We ran PBEsol on LiCuGa2Se4 (I-4) and found that its theoretical band-gap energy is 0.9 eV. We ran PBE on NbV3O8 (Cmmm) (+1.12% shear, axes [001] and [010]) and found that its theoretical band-gap energy is 0.0 eV. When rhombohedral tungsten disulfide is calculated with GFN1-xTB (tight binding) (remark: doubtful: it relaxed to a cell whose proportions differ from the given one's by over 8%), the theoretical minimum vertical band gap is 2.160 eV. In experiments on it, the smallest direct gap is 2.06 eV (3R, 77 K, A exciton transition energy, exciton binding not added). We ran PBE on ScYN2 (C2) and found that its mean distance between the yttrium site and the 6 closest atoms is 2.395 Å. We ran r²SCAN on hafnium silicate (HfSiO4) (C2) (remark: doubtful: it includes the strain energy of another functional's geometry) and found that its heat of formation is -3.3 eV per atom. As measured, HfSiO4 (hafnon (zircon structure), I41/amd) has a formation enthalpy of -2050.6 kJ/mol (298 K, drop solution calorimetry). We ran PBEsol on InScO3 (P63/mmc) (remark: without LO-TO splitting) and found that its highest Γ-point phonon frequency is 640 cm⁻¹. We ran PBE on Zr2SnSiO8 (I-4m2) (+1% biaxial strain in the (001) plane) and found that its cell volume per atom is 13 Å³ per atom. When SnGeSi6 (R3m) (at 3 GPa) is calculated with PBE, the lowest optical phonon frequency at Γ (imaginary shown as negative) is 77.77 cm⁻¹. We ran PBE on Mn6Ga2CN (P4/mmm) (-1.5% uniaxial strain along [001]) and found that its average strain perpendicular to the loading direction is 0.298 %. We ran PBEsol on In6P5Sb (Cm) ([100] axis strained uniaxially by -0.5%) and found that its unit-cell edge length a is 18.34 Å, its b lattice parameter is 4.233 Å, its cell parameter along the c axis is 8.494 Å, its ρ is 4.996 g cm⁻³, its average nearest-neighbor distance is 2.564 Å and its distance from phosphorus to the closest atom in its first coordination shell is 2.535 Å. We ran PBEsol on In3GaO6 (R32) (ε_biax = +0.75% in the (10-10) plane) and found that its ΔE vs. the undeformed cell is 0.914 meV per atom and its mean in-plane normal stress in the tension-positive convention is 1.924 GPa. We ran PET-MAD-S 1.6 (machine-learned potential) on GaSc4Al2N7 (I4mm) and found that its lowest optical phonon frequency at Γ (imaginary shown as negative) is -58.90 cm⁻¹. When Cd2ZnTe3 (P3m1) (ε_biax = -1.2% in the (0001) plane) is calculated with HSE06@PBE, the theoretical minimum vertical band gap is 1.283 eV. When Pt5ZnSi (P4/mmm) is calculated with MACE-MPA-0 (machine-learned potential), the polycrystalline shear modulus in the Voigt-Reuss-Hill approximation is 65.65 GPa, the VRH Young's modulus is 177.0 GPa, the elastic constant C11 is 262.7 GPa, the elastic constant C12 is 174.6 GPa, the elastic constant C13 is 149.5 GPa and the elastic constant C33 is 274.8 GPa. When ZrNbN2 (P-3m1) is calculated with PBE, the density of states within about 0.4 eV of the Fermi energy is 0.408 states/eV per atom. When SnSiO4 (P21) (+1% biaxial strain parallel to (010), zero out-of-plane strain) is calculated with HSE06@PBE, the theoretical minimum vertical band gap is 4.366 eV. When magnesium germanium nitride (MgGeN2) (P3m1) (ε_biax = +3% in the (0001) plane) is calculated with RPBE, the ΔE vs. the undeformed cell is 17.62 meV per atom and the mean in-plane normal stress in the tension-positive convention is 6.807 GPa. When YPbPSe (P4/mmm) (at the lattice parameters of YPbPS) is calculated with MACE-MPA-0 (machine-learned potential), the polycrystalline shear modulus in the Voigt-Reuss-Hill approximation is 34.38 GPa, the VRH Young's modulus is 90.05 GPa, the elastic constant C11 is 119.9 GPa, the elastic constant C12 is 82.55 GPa, the elastic constant C13 is 31.74 GPa and the elastic constant C33 is 178.4 GPa. When silver chloride (AgCl) (P63mc) is calculated with B3PW91, the theoretical band-gap energy is 2.6 eV. Measurements on AgCl (rock-salt, Fm-3m) find a band gap of 3.2 eV (300 K, indirect). We ran PBE on HgInGaTe4 (I-4) (ε_biax = +0.75% in the (001) plane) and found that its unit-cell edge length a is 6.463 Å, its cell parameter along the c axis is 12.11 Å, its ρ is 5.880 g cm⁻³, its average nearest-neighbor distance is 2.731 Å, its distance from gallium to the closest atom in its first coordination shell is 2.676 Å and its distance from gallium to the furthest atom in its first coordination sphere is 2.676 Å. We ran PBE+D3(BJ) on zinc-blende InP (F-43m) (-1% uniaxial strain along [111]) and found that its cell volume per atom is 26 Å³ per atom. When unstrained InP (F-43m) is measured, the volume is 25.03 Å³/atom (diffraction). We ran HSE06 on Ga4PAs2Sb (P3m1) (remark: doubtful: the step to a band edge, which was taken from another method's bands, may not hold here) and found that its theoretical band-gap energy is 0.3 eV. When HfSi2O6 (C222) (at 12 GPa) is calculated with PBEsol, the theoretical minimum vertical band gap is 4.814 eV. We ran rev-vdW-DF2 on AlBN2 (Amm2) and found that its theoretical minimum vertical band gap is 3.161 eV. We ran GW (G₀W₀@PBE) on antifluorite lithium telluride and found that its theoretical minimum vertical band gap is 4.518 eV. We ran r²SCAN+D3(BJ) on B2SbAs (Pm) and found that its theoretical band-gap energy is 0.9 eV. When SrPbSn2O6 (I-42m) ([001] axis strained uniaxially by +2%) is calculated with SCAN, the theoretical minimum vertical band gap is 2.115 eV. We ran PBE on germanium antimonide (GeSb) (Fm-3m) and found that its cell volume per atom is 25 Å³ per atom. When GeSi5 (P3m1) (ε_biax = +0.75% in the (0001) plane) is calculated with PBEsol, the unit-cell edge length a is 3.897 Å, the cell parameter along the c axis is 9.438 Å, the ρ is 2.850 g cm⁻³, the average nearest-neighbor distance is 2.363 Å, the distance from germanium to the closest atom in its first coordination shell is 2.391 Å and the distance from germanium to the furthest atom in its first coordination sphere is 2.402 Å. When SiGe (Pmma) (at 3 GPa) is calculated with PBEsol, the unit-cell edge length a is 3.882 Å, the b lattice parameter is 3.893 Å, the cell parameter along the c axis is 5.486 Å, the ρ is 4.035 g cm⁻³, the average nearest-neighbor distance is 2.361 Å and the distance from silicon to the closest atom in its first coordination shell is 2.342 Å. When half-Heusler TiPtSn (F-43m) is calculated with PBE, the CBM effective mass is 0.59 m_e. When GeBi2Ga2S7 (P-3m1) is calculated with rVV10, the cell volume per atom is 23 Å³ per atom.